First-principles data

Q: What does r2SCAN meta-GGA give for Nb₄MoSiP₂ in #140?
A: The volume is 15.1 Å³ per atom.

Q: What does HSE06 hybrid DFT give for strontium tin oxide (SrSnO₃) in #63?
A: The volume is 13.2 Å³ per atom.
In experiments on SrSnO3 (Pnma), the volume is 13.07 Å³/atom (diffraction).

Task: estimate the r2SCAN meta-GGA result for GdRuBe₂B₂ in #55.
Answer: volume 11.3 Å³ per atom

Task: estimate the GGA-PBEsol result for Li4PbBi3 in I4/mmm.
Answer: volume 22.9 Å³ per atom

Task: estimate the r2SCAN meta-GGA result for GaAlF₆ in #155.
Answer: volume 11.1 Å³ per atom

Task: estimate the r2SCAN+rVV10 result for Mg₅N₂S₂ in #164.
Answer: volume 14.0 Å³ per atom

Q: What does r2SCAN meta-GGA give for L10 MnGa in #123?
A: The volume is 14.2 Å³ per atom.

Q: What does r2SCAN meta-GGA give for PbTiS₃ in #62?
A: The volume is 22.1 Å³ per atom.

Q: What does r2SCAN+U give for FeRhO₃ in #12?
A: The volume is 11.3 Å³ per atom.

Q: What does r2SCAN meta-GGA give for NaCaTi₂W₂Co₄GeAs₅ in #6?
A: The volume is 17.2 Å³ per atom.

Q: What does r2SCAN+U give for MnWO4 in P2/c?
A: The volume is 11.6 Å³ per atom.
In experiments on it, the volume is 11.50 Å³/atom (diffraction).

Q: What does r2SCAN meta-GGA give for ScHTe in #187?
A: The volume is 16.7 Å³ per atom.

Task: estimate the vdW-DF3-opt2 result for hafnium molybdate (HfMo₂O₈) in #12.
Answer: volume 14.7 Å³ per atom

Q: What does r2SCAN meta-GGA give for WFe₂B₂ in #136?
A: The volume is 9.8 Å³ per atom.

Q: What does r2SCAN+rVV10 give for K₅Re(CN)₆ in #12?
A: The volume is 17.5 Å³ per atom.

Task: estimate the r2SCAN meta-GGA result for VGe in #62.
Answer: volume 15.9 Å³ per atom

Task: estimate the r2SCAN meta-GGA result for Li₃Pd₂CuH₉ in #164.
Answer: volume 8.1 Å³ per atom

Q: What does GGA-PBEsol give for Ti₃NbW₂C₆ in #12?
A: The volume is 10.2 Å³ per atom.

Task: estimate the r2SCAN+rVV10 result for Tl₂Hg₅Te₈ in #119.
Answer: volume 35.2 Å³ per atom

Task: estimate the r2SCANh result for HBO2 in P1.
Answer: volume 6.9 Å³ per atom
Experimentally, HBO2 (P21/c) has a volume of 8.88 Å³/atom (diffraction).

Task: estimate the r2SCAN+U result for LiVO2 in C2/m.
Answer: volume 8.9 Å³ per atom

Q: What does r2SCAN+D4 give for Li₂NbN₂ in #164?
A: The volume is 9.2 Å³ per atom.

Task: estimate the r2SCAN+rVV10 result for Rb₉In₄As₇ in #2.
Answer: volume 34.5 Å³ per atom

Task: estimate the r2SCAN meta-GGA result for NH₄In₄I₅ in #81.
Answer: volume 28.0 Å³ per atom

Q: What does r2SCAN+rVV10 give for DyHS in #129?
A: The volume is 15.1 Å³ per atom.

Task: estimate the r2SCAN+rVV10 result for Y₅SiTe₅ in #12.
Answer: volume 30.6 Å³ per atom

Task: estimate the r2SCAN meta-GGA result for Nd14Cu2P6S7 in Pmmm.
Answer: volume 23.8 Å³ per atom

Q: What does r2SCAN+rVV10 give for B₇O₆N₃ in #8?
A: The volume is 9.3 Å³ per atom.

Task: estimate the r2SCAN meta-GGA result for BaMg₂Te₃ in #63.
Answer: volume 32.3 Å³ per atom

Task: estimate the r2SCAN meta-GGA result for CaYPd₆B in #216.
Answer: volume 15.9 Å³ per atom

Task: estimate the r2SCAN meta-GGA result for K₇CN₂ in #164.
Answer: volume 48.8 Å³ per atom

Task: estimate the r2SCAN meta-GGA result for Mn₃CoB₄ in #38.
Answer: volume 8.3 Å³ per atom